Calculated properties

Ge2Cu3ZnO6 (P4mm), on the lattice of Ge2Sn3ZnO6 by rVV10 (remark: doubtful) => net magnetic moment μ 0.05 Bohr magnetons per atom
Ac2HfN2O2 (I4/mmm) by HSE => calculated minimum vertical band gap 2.260 eV, median of the energy distribution of optical transitions 8.258 eV
WTiMo2S8 (Imm2) by r2SCAN+rVV10 => formation energy -1.09 eV atom⁻¹
tetragonal scheelite BiVO4 by MS-PBEl => optical absorption threshold at 10 per micron 2.445 eV, power reflection coefficient at 589 nm 25.90 %, real refractive index (589 nm) 3.073, k at 589 nm 0.001, real refractive index (193 nm) 2.436, k at 193 nm 2.028 [measured: BiVO4 (phase not stated): refractive index 2.45 (at 670 nm, mean index)]
TiMnCo4Pb2 (P4/nmm), in the TiMnCo4Sn2 lattice by AM05 => N(E) within ~0.4 eV of E_F 0.610 states/eV per atom, spin polarization near the Fermi level 3.02 %, highest spin magnetic moment among all atomic sites 3.264 μB
antipolar orthorhombic ZrO2 by GGA-PBEsol => mean atomic volume 11.2 Å³ per atom [measured: ZrO2 (P21/c): volume 11.70 Å³/atom (diffraction)]
UFe2Si2 (I4/mmm), (001) biaxial strain, ε = +1.5% by LDA => net magnetic moment μ 0.00 Bohr magnetons per atom
Co2Pt4AuCu (P4mm), (110) biaxial strain, ε = -1.5% by HSE => net magnetic moment μ 0.69 Bohr magnetons per atom
Hf4Fe3Zn (P4/mmm) by SevenNet-l3i5 (machine-learned potential) => incompressibility 159 GPa
RaSrO4 (C2/m), 12 GPa by GGA-PBEsol => calculated band-gap energy 2.51 eV
Ni2Au (P-3m1) by r²SCAN => formation energy 0.19 eV atom⁻¹
CaCu2Zn3O6 (P31m) by GGA-PBEsol => net magnetic moment μ 0.17 Bohr magnetons per atom
InAl2 (P-3m1) by vdW-DF-cx => calculated band-gap energy 0.00 eV
MoFe3B4 (Cm) by GGA-PBEsol => net magnetic moment μ 0.52 Bohr magnetons per atom
Ba2HfTaO6 (P4/mmm), (110) biaxial strain, ε = +1% by BLYP => N(E) within ~0.2 eV of E_F 0.242 states/eV per atom
gamma-GaSe, ε_[1-100] = +1.6%, uniaxial by HSE06+D3 => lattice parameter a 3.801 Å, c-axis lattice parameter 24.41 Å, density 4.896 g/cm3, mean nearest-neighbor separation 2.455 Å, d_min(Se–first shell) 2.460 Å, longest center-to-vertex distance in the Se coordination polyhedron 2.473 Å [measured: unstrained GaSe (3-layer polytype, R3m): a = 3.755, c = 23.92 Å; unstrained GaSe (phase not stated): density 5.03 g/cm³ (298 K)]